Calculated properties

Calculations on SiGe4C [P3m1] (at 3 GPa) with DFT-HSE06 yield an average DOS within approximately ±0.2 eV of the Fermi level of 0.055 states/eV per atom. Experimentally, unstrained LaFeO3 (orthorhombic perovskite, Pnma) has an ordered moment of 4.6 μB (for Fe). With DFT-r2SCAN, we obtain for rhombohedral LaFeO3 [R-3c] (-2.4% biaxial strain in the (0001) plane) an average DOS within approximately ±0.2 eV of the Fermi level of 0.280 states/eV per atom, a spin polarization near the Fermi level of -25.27 %, a largest on-site spin moment of 3.824 Bohr magnetons, an energy relative to the unstrained structure of 13.61 meV per atom and an average in-plane stress (tensile positive) of -6.998 GPa. With DFT-r2SCAN, we obtain for hexagonal P3 Ta2 [P-6m2] (on the lattice of Mo2P3) an average DOS within approximately ±0.2 eV of the Fermi level of 0.576 states/eV per atom, a direction-averaged ωp of 3.439 eV, an in-plane Drude plasma frequency of 3.508 eV, a Drude plasma frequency for light polarized along c of 3.296 eV, a direction-averaged ρλ of 16.33 10⁻¹⁶ Ω m² and a ρλ figure of merit for basal-plane transport of 16.45 10⁻¹⁶ Ω m². With DFT-PBEsol, we obtain for tetragonal Ga1 Ni1 V1 [I4mm] (on the lattice of VRuGa) an average DOS within approximately ±0.2 eV of the Fermi level of 1.026 states/eV per atom, a Fermi-surface average of vF of 2.591 10⁵ m/s, a direction-averaged ωp of 3.971 eV, an in-plane Drude plasma frequency of 4.010 eV, a Drude plasma frequency for light polarized along c of 3.893 eV and a direction-averaged ρλ of 9.217 10⁻¹⁶ Ω m². With rev-vdW-DF2, we obtain for orthorhombic Ru3 Ta1 W1 [Cmcm] an average DOS within approximately ±0.2 eV of the Fermi level of 0.720 states/eV per atom. With PBEsol+SOC, we obtain for tetragonal In1 Rh3 Zn2 [P4/mmm] an average DOS within approximately ±0.2 eV of the Fermi level of 0.431 states/eV per atom. With DFT-r2SCAN, we obtain for Ag3Al [P-6m2] an average DOS within approximately ±0.2 eV of the Fermi level of 0.207 states/eV per atom, a Fermi-surface average of vF of 10.88 10⁵ m/s, a Hill-averaged shear modulus GH of 37.18 GPa, a Hill-averaged Young's modulus of 99.86 GPa, a C11 of 154.1 GPa and a C12 of 80.53 GPa. With DFT-r2SCAN, we obtain for CsCl-type RuSi [Pm-3m] (+1.12% shear strain between [110] and [001]) an average DOS within approximately ±0.2 eV of the Fermi level of 0.099 states/eV per atom, an energy relative to the unstrained structure of 0.400 meV per atom and a shearing stress (τ) of 0.959 GPa. Calculations on V4Ga2CN [P-3m1] with LAK (remark: doubtful: the average over energy may be far from the value at the Fermi level itself, and can even change the other way) yield an average DOS within approximately ±0.2 eV of the Fermi level of 0.574 states/eV per atom. Calculations on YScC [P2/m] (+2.4% uniaxial strain along [010], other dimensions held) with AM05 yield an average DOS within approximately ±0.2 eV of the Fermi level of 0.947 states/eV per atom, an energy relative to the unstrained structure of 5.607 meV per atom and a uniaxial stress (+ tensile, − compressive) of 3.715 GPa. With DFT-HSE06, we obtain for hexagonal Mo2 P3 [P-6m2] (+2.25% biaxial strain in the (0001) plane, other dimensions held) an average DOS within approximately ±0.2 eV of the Fermi level of 0.150 states/eV per atom, an energy relative to the unstrained structure of 17.80 meV per atom and an average in-plane stress (tensile positive) of 7.916 GPa. With DFT-HSE06, we obtain for tetragonal Rh2 Ru1 Ti1 [P4/mmm] (on the lattice of TiRuNi2) an average DOS within approximately ±0.2 eV of the Fermi level of 0.671 states/eV per atom and a Fermi-surface average of vF of 5.577 10⁵ m/s. Calculations on trigonal Hg2 Rh3 Sb1 [P-3m1] with r²SCAN+D3(BJ)-ATM+SOC yield an average DOS within approximately ±0.2 eV of the Fermi level of 0.676 states/eV per atom. With DFT-r2SCAN, we obtain for rhombohedral Mo1 Ni3 [R-3m] an average DOS within approximately ±0.2 eV of the Fermi level of 1.248 states/eV per atom, a Fermi-surface average of vF of 3.178 10⁵ m/s, a spin polarization near the Fermi level of -53.81 % and a largest on-site spin moment of 0.732 Bohr magnetons. With LDA (VWN), we obtain for Pt3TeS2Se3 [P3m1] an average DOS within approximately ±0.2 eV of the Fermi level of 0.241 states/eV per atom. Calculations on cubic Co1 Fe1 Rh1 Si1 [F-43m] with HISS yield an average DOS within approximately ±0.2 eV of the Fermi level of 0.113 states/eV per atom, a spin polarization near the Fermi level of 99.59 % and a largest on-site spin moment of 3.593 Bohr magnetons.